First-principles data

At the DFT-PBEsol level, PbSn4S5 (C2/m) shows a volume of 24.1 Å³/atom.
According to DFT-PBEsol, SnCo₂Hf (P4₂/mmc) (no spin) has a volume of 14.7 Å³/atom. In the lab, SnCo2Hf (Fm-3m) shows a volume of 15.03 Å³/atom (diffraction).
According to DFT-PBEsol, RbCl₂ (I4/mmm) has a volume of 34.1 Å³/atom.
At the DFT (r2SCAN) level, Au₂KCsCl₈ (C2) shows a volume of 30.2 Å³/atom.
At the DFT-PBEsol level, Bi2S3 (P31c) shows a volume of 24.8 Å³/atom. Experiment gives Bi2S3 (Pnma) a volume of 25.36 Å³/atom (diffraction).
According to hybrid DFT (HSE06), Cd₂Pb₃Se₅ (R3̄m) has a volume of 26.6 Å³/atom.
According to PET-OMat-S (machine-learned potential), IrBaSiO₆ (P312) has a volume of 14.4 Å³/atom.
According to DFT (r2SCAN), IrY₆O₁₂ (R3̄) (+3% uniaxial strain along [0001]) has a volume of 13.7 Å³/atom.
At the MACE-MPA-0 (machine-learned potential) level, CsMg3CdBi3 (Pmm2) shows a volume of 34.8 Å³/atom.
According to MACE-MPA-0 (machine-learned potential), Cu₁₀Ni₅Co (Cmmm) has a volume of 11.6 Å³/atom.
According to DFT-PBEsol, Co₂Fe₃ (P3̄m1) has a volume of 12.2 Å³/atom.
At the DFT (r2SCAN) level, KPH (P1) (+3% uniaxial strain along [100]) shows a volume of 25.7 Å³/atom.
At the rev-vdW-DF2 level, Sn₂MoS₂Se₄ (P3m1) (at 4.5 GPa) shows a volume of 21.0 Å³/atom.
According to hybrid DFT (HSE06), B2 SnTe (at 4 GPa) has a volume of 26.4 Å³/atom. Experiment gives SnTe (Fm-3m) at ambient pressure a volume of 31.55 Å³/atom (diffraction).
According to PET-OMat-S (machine-learned potential), Co₆WTa (Pmm2) has a volume of 11.9 Å³/atom.
According to DFT (r2SCAN), MnB (I4₁/amd) has a volume of 8.4 Å³/atom. When MnB (Pnma) is measured, the volume is 8.58 Å³/atom (diffraction).